When hexagonal WN (P6_3mc, hexagonal) is calculated with SCAN (remark: doubtful: it includes the strain energy of another functional's geometry), the E_f is -0.02 eV/atom. As measured, WN (δ, WC-type, P-6m2) has a formation enthalpy of -24.5 kJ/mol (298 K).
When hexagonal NiCu (P-6m2, hexagonal) is calculated with r²SCAN, the E_f is 0.06 eV/atom.
We ran optB88-vdW on orthorhombic W2Se3Te (Imm2, orthorhombic) (remark: doubtful: it includes the strain energy of another functional's geometry) and found that its E_f is -0.37 eV/atom.
When orthorhombic HfWC2 (Imma, orthorhombic) is calculated with GGA-PBE, the E_f is -0.46 eV/atom.
We ran r²SCAN on orthorhombic HfNiSi2 (Pmn2_1, orthorhombic) (remark: doubtful: it includes the strain energy of another functional's geometry) and found that its E_f is -0.56 eV/atom.
We ran LDA on CaSrZr2O6 (P4/mmm) (remark: doubtful: it includes the strain energy of another functional's geometry) and found that its E_f is -3.56 eV/atom.
When hexagonal Sn3P4 (P6_3/m, hexagonal) is calculated with GGA-PBEsol, the E_f is 0.26 eV/atom.
We ran LDA on Sn2C3 (R-3m) (remark: doubtful: it includes the strain energy of another functional's geometry) and found that its E_f is 1.18 eV/atom.
We ran GGA-PBEsol on C40 TaSi2 (P6_222, hexagonal) and found that its E_f is -0.58 eV/atom. In the lab, it shows a formation enthalpy of -27.9 kcal/mol (298 K).
When Co3O2F4 (Pmn21) is calculated with GGA-PBE (remark: not the ground state), the E_f is -1.45 eV/atom.
We ran LDA on 4H-SnS2 (P6_3mc, hexagonal) and found that its E_f is -0.50 eV/atom. In experiments on SnS2 (hexagonal, P-3m1), the formation enthalpy is -153.6 kJ/mol, or -0.5307 eV/atom (298.15 K).
We ran SevenNet-l3i5 (machine-learned potential) on pyrite-type PtSb2 and found that its E_f is -0.49 eV/atom. As measured, it has a formation enthalpy of -159.6 kJ/mol (powder, high-temperature direct synthesis calorimetry).
We ran PBEsol+D3(BJ) on rhombohedral ZnSiPSb (R3m, rhombohedral) (remark: doubtful: it includes the strain energy of another functional's geometry) and found that its E_f is 0.20 eV/atom.
When trigonal InBSb2 (P3m1, trigonal) is calculated with LAK (remark: doubtful: it includes the strain energy of another functional's geometry), the E_f is 0.40 eV/atom.
When BaCaZr2O6 (I-42m) is calculated with GGA-PBEsol, the E_f is -3.38 eV/atom.
When rock-salt InSe (Fm-3m) is calculated with r²SCAN (remark: doubtful: it includes the strain energy of another functional's geometry), the E_f is -0.54 eV/atom. As measured, InSe (phase not stated) has a formation enthalpy of -118 kJ/mol (powder, 298.15 K, uncertainty 13 kJ/mol, auxiliary data not documented, oxygen combustion calorimetry).